Computed values

perovskite-type LaRh3B by DFT (PBEsol) -> volume per atom 15.1 Å3/atom; vs experiment: volume = 15.42 Å³/atom (diffraction)
CoNi4Ag3 [Cmmm, #65] by HSE06 hybrid DFT (remark: doubtful) -> volume per atom 14.3 Å3/atom
HfTiTa2Si8 [P2] by optB86b-vdW -> DOS near EF (about ±0.4 eV) 0.280 states/eV per atom
CuSn2 [Fm-3m, #225] by PET-MAD-S 1.6 (machine-learned potential) -> vL (polycrystal) 3.269 km s⁻¹, S-wave velocity of the polycrystalline material 0.973 km s⁻¹, ΘD (elastic) 117.0 K
Mg2SnS4 [I-42m, #121], +3.6% (100) biaxial strain, out-of-plane dimension fixed by TASK -> calculated minimum direct band gap 3.885 eV; vs experiment: unstrained Mg2SnS4 (orthorhombic, Pnma): band gap = 2.05 eV (approximate)
Rb3AlF6 [I4/m, #87] by HSE06 hybrid DFT -> volume per atom 17.7 Å3/atom
VWS3Se [P3m1, #156], under 2 GPa pressure by r2SCAN+D3(BJ) -> total magnetic moment per atom 0.15 Bohr magnetons per atom
Ti2SiGeO8 [I-4m2, #119] by SevenNet-l3i5+D3(BJ) (machine-learned potential) -> E_form -2.54 eV/atom
CsAgCdTe2 [I-4m2] by WC -> energy at which optical absorption first reaches 10 per micrometre 2.300 eV, 589 nm reflectivity 29.44 %, 589 nm refractive index 3.335, optical constant k at λ = 589 nm 0.339, 193 nm refractive index 1.092, optical constant k at λ = 193 nm 1.800
B-ditantalum pentoxide [C2/c, #15], (100)-plane biaxial strain: +1% by CHGNet 0.3.0 (machine-learned potential) -> volume per atom 12.6 Å3/atom; vs experiment: unstrained Ta2O5 (Pmmm): volume = 12.73 Å³/atom (diffraction)
Hf3Pt2FeAl3 [P-62m] by HSE06 hybrid DFT -> volume per atom 16.9 Å3/atom
TaWCo6 [Pmm2], -1% biaxial strain in the (001) plane by HSE06 hybrid DFT -> total magnetic moment per atom 0.79 Bohr magnetons per atom
Fe9Al2Si [P-3m1, #164] by DFT (PBEsol) -> bulk modulus K 189 GPa
Sr2CdZnO2Te2 [P3m1, #156] by HSE06 hybrid DFT -> bulk modulus K 47 GPa
HgPbZn2S3Se [Cm] by r2SCAN meta-GGA -> volume per atom 26.1 Å3/atom
ZnO2 [Pa-3], +3% uniaxial strain along [110], other dimensions held by DD-PBE0 -> calculated minimum direct band gap 4.960 eV, median ħω of optical transitions 12.29 eV